First-principles data

HSE06 predicts that ordered Ba0.5Sr0.5TiO3 [Pmm2] has a theoretical smallest direct gap of 3.743 eV. As measured, Ba0.5Sr0.5TiO3 (alloy, Pm-3m) has a smallest direct gap of 3.96 eV (film, optical transmittance).
optB88-vdW gives HfO3Sn [R-3] (biaxially strained by -4.5% in the (0001) plane) a mean electron mass of 0.91 m_e.
rVV10 predicts that AlN3Sc2 [P-3m1] (+2% [11-20] uniaxial strain) has a volume of 10.7 Å³/atom.
GGA-PBE gives AlNi [R-3m] (initialized in the C2/m phase) a volume of 12.6 Å³/atom. Measurements on AlNi (Pm-3m) find a volume of 11.96 Å³/atom (diffraction).
HSE06 gives O10Ta3V [Pm] (under 9 GPa) a theoretical band gap of 2.56 eV.
SevenNet-0 (machine-learned potential) predicts that rhombohedral Sb [R-3m] (+2% biaxial strain in the (0001) plane) has a lowest optical phonon at the zone centre (negative if imaginary) of 88.08 cm⁻¹.
PBE0 predicts that Al4BiP2Sb [Pmm2] (ε = +2.4% along [010], all other strain components zero) has a theoretical band gap of 1.43 eV.
SevenNet-0 (machine-learned potential) predicts that Sr2SiN2Cl2 [C2/m] has a shear modulus (Hill average) of 16.27 GPa, a Young's modulus (Hill average) of 43.01 GPa, a Poisson's ratio (Hill average) of 0.322, a longitudinal speed of sound in a polycrystal of 4.462 km/s, a transverse speed of sound in a polycrystal of 2.287 km/s and an elastic Debye temperature of 268.0 K.